Computed values

We ran HSEsol on monoclinic AgIn23Sb8S48 (Pm, no. 6) and found that its energy of formation is -0.53 eV per atom.
When orthorhombic Y3Ni2RhAs3 (Cmcm, no. 63) is calculated with r²SCAN, the volume is 18.7 Å³ per atom.
When rhombohedral CsTi3PbBi3 (R-3m, no. 166) is calculated with r2SCAN+rVV10, the density is 8.15 g/cm³, the energy above competing phases is -10 meV/atom, the cohesive energy is 3.65 eV/atom and the states at Fermi level is 0.53 per eV per atom.
When trigonal Tl2YSb4O12Cl (P-31c, no. 163) is calculated with r2SCAN+rVV10, the elongation of the equilibrium shape is 1, the flatness of the equilibrium shape is 3.99, the share of the equilibrium shape on its main form of face is 67 %, the mean surface energy of the equilibrium shape is 0.53 J/m², the formation energy of a 5 nm particle is -1.722 eV per atom and the sphericity of the equilibrium shape is 0.67.
When tetragonal NdSc4BiSb4 (I4/m, no. 87) is calculated with r²SCAN, the energy of formation is -1.09 eV per atom.
When monoclinic Gd2IrO6 (P2/c, no. 13) is calculated with r²SCAN, the volume is 13.0 Å³ per atom.
When rhombohedral diantimony tritelluride is calculated with rev-vdW-DF2, the net moment is 0.00 μB per atom.
We ran r2SCAN+rVV10 on the (001) surface of Zn2InNbN4 (I-42m) (remark: may be polar) and found that its surface energy is 2.99 J/m².
When the (13-4) surface of NaNi2AlO6 (Cc) (no spin) is calculated with r2SCAN+U+rVV10 (remark: may be polar), the surface energy is 1.33 J/m².
When monoclinic Be3TeSe2 (Cc, no. 9) is calculated with derived from a search for surface states (r2SCAN+rVV10) (remark: may differ on a face or cut of like energy), the share of the crystal's semilocal gap that the face keeps is 88 %.
We ran HSEsol on monoclinic Li6SrCa3P2N8 (P21/c, no. 14) and found that its computed band gap is 2.69 eV.
We ran r2SCAN+rVV10 on tetragonal silver aluminum ditelluride (P-4m2, no. 115) and found that its volume is 30.2 Å³ per atom. Experiment gives AgAlTe2 (I-42d) a volume of 29.31 Å³/atom (diffraction).
When the (001) surface of AlTi4Ge2AsO16 (Pmma) is calculated with r2SCAN+rVV10, the semilocal electron affinity is 5.96 eV and the semilocal ionisation energy is 7.67 eV.
When the hexagonal TiPd3(20-21) surface (P63/mmc, no. 194) is calculated with r²SCAN, the work function is 4.65 eV.
We ran r2SCAN+rVV10 on the tetragonal La2Pt2In(211) surface (P4/mbm, no. 127) and found that its surface energy is 1.16 J/m².
We ran r2SCAN+U on triclinic Ba9Ca3La4Fe8O30 (P1, no. 1) and found that its shear modulus is 50 GPa and its Young's modulus is 128 GPa.
We ran r²SCAN on triclinic MgRu3Os3Al2Si7 (P-1, no. 2) (element: Al) and found that its mean screening shift of Al 2p3/2 is 0.53 eV.
We ran r2SCAN+rVV10 on hexagonal K7AsTeS (P63mc, no. 186) and found that its energy of formation is -0.90 eV per atom.
When triclinic Pt8Ge5As3Se8 (P1, no. 1) is calculated with r²SCAN, the density is 10.20 g/cm³, the energy above competing phases is 39 meV/atom, the cohesive energy is 4.44 eV/atom and the states at Fermi level is 0.33 per eV per atom.
When monoclinic Li2Mg2HfO5 (C2/m, no. 12) is calculated with r²SCAN, the energy of formation is -2.98 eV per atom.
When rhombohedral gallium(III) fluoride (R-3c, no. 167) is calculated with an optimally tuned hybrid (PBE-based, with a spin-orbit correction), the computed excess of the least direct gap over the band gap, by the optimally tuned hybrid is 0.05 eV.
When hexagonal Sc2BeB2C (P-6m2, no. 187) is calculated with r²SCAN, the shear modulus is 185 GPa and the Young's modulus is 416 GPa.
We ran r²SCAN on a neutral nitrogen vacancy in tetragonal MnZr4N5 (I4/m, no. 87) and found that its change of the net moment by a vacancy is 0.00 μB.
When monoclinic Cd5I8 (P2/m, no. 10) is calculated with r2SCAN+rVV10, the density is 5.37 g/cm³ and the cohesive energy is 1.99 eV/atom.
We ran HSE on orthorhombic BeGa2O4 (Pnma, no. 62) and found that its net moment is 0.00 μB per atom.
When RbNb2O4 (Pmmn) is calculated with r²SCAN, the energy of formation is -2.58 eV per atom.
We ran r2SCAN, harmonic on W5Si6 (I4/mmm) and found that its lowest optical phonon at Γ (negative if imaginary) by r2SCAN is 89 cm⁻¹, its highest phonon at Γ without the LO shift by r2SCAN is 444 cm⁻¹, its lowest phonon among the waves that double the cell (negative if imaginary) by r2SCAN is 47 cm⁻¹, its most imaginary phonon (negative, or 0 if there is none) by r2SCAN is 0 cm⁻¹, its top of the phonon spectrum by r2SCAN is 444 cm⁻¹ and its mean phonon frequency by r2SCAN is 258 cm⁻¹.
When the (101) surface of TbRu2P (Pnma) is calculated with r²SCAN, the work function is 3.00 eV.
When orthorhombic AgGa2O3(OH) (Pmn21, no. 31) is calculated with HSE, the computed band gap is 2.86 eV.
When SiPSe (C2) is calculated with r2SCAN+rVV10, the bulk modulus is 29 GPa.
When monoclinic boron monosulfide (C2/m, no. 12) is calculated with HSE, the computed band gap is 3.43 eV. Experiment gives BS (rhombohedral layered r-BS, R-3m) a band gap of 3.1 eV (powder, 300 K, UV-visible absorption spectroscopy).
We ran HSE on rhombohedral LiMgScTeO6 (R3, no. 146) and found that its computed least direct gap is 5.27 eV.